First-principles data

Crystal, Symmetry, Case, Theory, Remark, Result, measured
Cd1 K2 Si1 Te4, I-42m, "+3% (110) biaxial strain, out-of-plane dimension fixed", PBEsol, -, strain energy per atom 8.513 meV/atom; mean in-plane normal stress in the tension-positive convention 1.327 GPa, -
Cd1 Ge1 Mg2 O4, Pmm2, -, HSE06+BSE, -, median optical transition energy 4.175 eV, -
CS2, Cmce, at 4 GPa, LDA, -, bulk elastic modulus 32 GPa, -
Rb2FeO4, Cmcm, spins alternating (001) planes, HSE06, -, net spin moment 0.00 μB/atom, -
C1 Co1 Sc1, P42/mmc, ferromagnetic (001) planes stacked antiferromagnetically, r2SCAN, -, mean density of states in a window of roughly ±0.4 eV centred on EF 0.607 states/eV per atom, -
Al1 Au7, P-1, -, HSE06, -, mean density of states in a window of roughly ±0.2 eV centred on EF 0.238 states/eV per atom, -
Pd8AuGe2, C2/m, +3% biaxial strain in the (001) plane, vdW-DF, -, mean density of states in a window of roughly ±0.4 eV centred on EF 0.455 states/eV per atom, -
lithium aluminum telluride (LiAlTe2), I-42d, -, PBEsol, -, density 4.064 g cm⁻³; mean nearest-neighbour distance 2.653 angstrom; length of lattice vector a 6.341 angstrom; length of lattice vector c 11.75 angstrom; average Al-site bond length (4 nearest neighbors) 2.624 angstrom, "a = 6.351, c = 11.691 Å"
Ni3 P2, P-4m2, +1% [100] uniaxial strain, HSE06, -, volume 11.8 Å3/atom, -
Nb1 O5 Ta1, Pm, -, MACE-MPA-0 (machine-learned potential), doubtful, volume 14.3 Å3/atom, -
hexagonal nickel nitride, -, -, HISS, -, mean density of states in a window of roughly ±0.2 eV centred on EF 0.308 states/eV per atom, -
Hf1 I2 Te2, P-1, -, PET-MAD-S 1.6+D3(BJ) (machine-learned potential), -, G_VRH 12.64 GPa; Hill Young's modulus EH 31.19 GPa; Poisson's ratio νH in the Hill approximation 0.234, -
Fe1 Mn6 Pt2, C2/m, -, MACE-MPA-0 (machine-learned potential), not the ground state, ΔHf -0.12 eV/atom, -
K2 Mn1 Se2, Ibam, -, PET-OMat-S (machine-learned potential), not the ground state, volume 31.2 Å3/atom, volume 30.44 Å³/atom (diffraction)
C2 Nb3, Cmcm, -, r2SCAN, doubtful: it includes the strain energy of another functional's geometry, ΔHf -0.56 eV/atom, -
Ba1 I6 K2 Sn1, R3, -, HSE06, doubtful, directionally averaged hole effective mass (harmonic mean) 1.450 m_0, -
rock salt mercury telluride, -, at 2 GPa, TASK, -, mean density of states in a window of roughly ±0.2 eV centred on EF 0.537 states/eV per atom; average vF 8.218 10⁵ m/s, -
Ge2 Nb3 Si1 Zr3, P-62m, -, PBEsol, -, R(589 nm) 58.35 %; n at 589 nm 3.386; absorption index k at 589 nm 3.644; n at 193 nm 1.940; absorption index k at 193 nm 2.116, -
MnFeCoPt, I-4m2, -, PBEsol, not the ground state, volume 11.7 Å3/atom, -
Cu6 Ti1 Y1, Pmm2, -, LDA, doubtful: it includes the strain energy of another functional's geometry, ΔHf -0.11 eV/atom, -
CdI2-type titanium ditelluride, -, -, vdW-DF3-opt1, -, mean density of states in a window of roughly ±0.2 eV centred on EF 0.484 states/eV per atom; average vF 4.316 10⁵ m/s; G_VRH 24.19 GPa; Hill Young's modulus EH 59.80 GPa; C11 87.53 GPa; C12 23.82 GPa, -
ZrHf2N, P4/nmm, -, vdW-DF2, -, volume 18.4 Å3/atom, -
chlorine (Cl), Cmce, -, HSE06+D3, -, calculated smallest direct gap 4.405 eV, -
Ce1 Cu2 Ge2 La1, P-6m2, fixed LaCeCu2Si2 cell, r2SCAN, -, net spin moment 0.17 μB/atom, -